Computed values

With GGA-PBEsol, we obtain for orthorhombic tantalum platinum silicide (TaPtSi) in Pnma a Debye temperature derived from elastic moduli of 320.2 K. When it is measured, the Debye temperature is 318 K (polycrystal, calorimetric, low-temperature specific heat).

With PBEsol+DMFT, we obtain for orthorhombic Ca-Mg-La-Ni compound CaMg3La2Ni4 in C222 (using the CaMg3La2Pt4 cell parameters) a maximum long-time d-shell magnetic moment in the paramagnetic phase of 0.064 μ_B, an instantaneous d-shell moment (maximum over sites) of 0.955 μ_B and a quasiparticle mass renormalisation of 1.218.

With rev-vdW-DF2, we obtain for triclinic TeSe in P1 (under uniaxial strain of -0.5% in the [100] direction) (remark: doubtful: it relaxed to a cell whose proportions differ from the given one's by over 8%) a computed minimum direct band gap of 0.198 eV. In experiments on unstrained Se0.5Te0.5 (alloy, P3121), the optical gap is 0.75 eV (approximate, nominal composition, optical absorption).

Calculations on hexagonal cadmium sulphide (wurtzite starting geometry) with mBEEF yield a relative total energy (P3m1 phase taken as zero) of -1.34 meV/atom.

With r²SCAN, we obtain for monoclinic C5FeSe5 in C2/c (-1% isotropic strain within the (100) plane) a direction-averaged hole mass mh (harmonic mean) of 1.194 m_e.

With PET-OMat-S+D3(BJ) (machine-learned potential), we obtain for orthorhombic lithium copper silver chloride (LiCuAg2Cl4) in Amm2 a relative energy vs. I-42m ordering of -0.773 meV/atom.

With DFT-LDA, we obtain for orthorhombic Mn-Ag compound MnAg5 in Cmmm a DOS within ~0.2 eV of EF of 0.454 states/eV per atom, a spin polarization P close to the Fermi level of -34.74 % and a largest single-site spin moment (m_max) of 3.921 μ_B.

Calculations on monoclinic ruthenium(VIII) oxide in C2/c with B1WC yield a computed electronic band gap of 3.56 eV.

With OFR2, we obtain for rhombohedral ordered AlP0.8Sb0.2 in R3m (under uniaxial strain of +0.75% in the [0001] direction) (remark: doubtful: the gap is so narrow that the bands may be crossed or inverted) a computed electronic band gap of 0.13 eV.

Calculations on La2FeAlO6 in P4/mmm with MACE-MPA-0 (machine-learned potential) (remark: without LO-TO splitting) yield a highest phonon wavenumber at q = 0 (without LO–TO splitting) of 567 cm⁻¹.

Calculations on tetragonal yttrium scandium gallium nitride (YScGa2N4) in I-4m2 with HSE yield a computed minimum direct band gap of 2.626 eV and a median of the optical transition energies of 7.141 eV.

With HSE, we obtain for orthorhombic lanthanum manganese silicide (LaMnSi2) in Cmcm a magnetization M of 0.98 μB/atom. As measured, it has a saturation moment per atom of 0.45 μB (powder, 4.2 K, magnetisation extrapolated to infinite field).

Calculations on In5SnSb2AsTe in P1 (+3% biaxial strain in the (001) plane, other dimensions held) with BEEF-vdW yield a total energy per atom referenced to zero strain of 14.10 meV/atom and a ⟨σ∥⟩ (tension positive) of 1.929 GPa.

Calculations on C2HgN2S2 in C2/m with HSE06+D3 yield an electron band mass of 0.82 m_e.

Calculations on orthorhombic SiSSe in P2221 with HSE06+D3 yield a computed electronic band gap of 2.36 eV.

Calculations on brownmillerite barium indate with GGA-PBEsol yield a computed electronic band gap of 0.98 eV. Measurements on it find an optical gap of 2.94 eV (at an unstated temperature, by diffuse reflectance spectroscopy, on a polycrystal).